tetragonal Al1 Bi2 O6 Sc1 (P4/mmm); GGA-PBE; volume: 12 A^3/atom
beta-quartz SiO2, ε_biax = -0.8% in the (0001) plane; GLLB-SC; calculated lowest direct bandgap: 9.826 eV; vs experimental value: unstrained SiO2 (P42/mnm): optical gap 8.75 eV (single crystal, 290 K, optical absorption threshold)
cubic Cl6 Li2 Sn1 (Fm-3m); GGA-PBEsol; volume: 25 A^3/atom
Mn2ZrTiO6 (R3), +1% uniaxial strain along [1-100]; PBE+U; largest on-site spin moment: 4.532 Bohr magnetons
tetragonal Ca1 O12 Pb2 Sr1 Ti4 (I4/mmm); DFT-LDA; crystal density: 6.697 g/cm^3; ⟨dNN⟩: 2.078 angstrom; a-axis length: 5.453 angstrom; c lattice constant: 15.43 angstrom; ⟨dNN⟩ (Pb site, 12-fold coordination): 2.759 angstrom
tetragonal Co2 Cu4 Pd1 Pt1 (P4mm); LDA (VWN); total magnetic moment per atom: 0.5 Bohr magnetons per atom
MgCd2SnO4 (Amm2); MACE-MPA-0+D3(BJ) (machine-learned potential) (remark: doubtful: it relaxed to a cell whose proportions differ from the given one's by over 8%); modulus of rigidity (Hill average): 18.97 GPa; Hill Young's modulus EH: 52.52 GPa; Poisson's ratio (Hill): 0.385; isotropic aggregate VP: 4.058 km/s; aggregate shear-wave velocity VS: 1.757 km/s; elastic-constant Debye temperature TD: 241.8 K
CuAu-ordered GaAlN2, ε_biax = -2% in the (001) plane; MACE-MPA-0+D3(BJ) (machine-learned potential); volume: 11 A^3/atom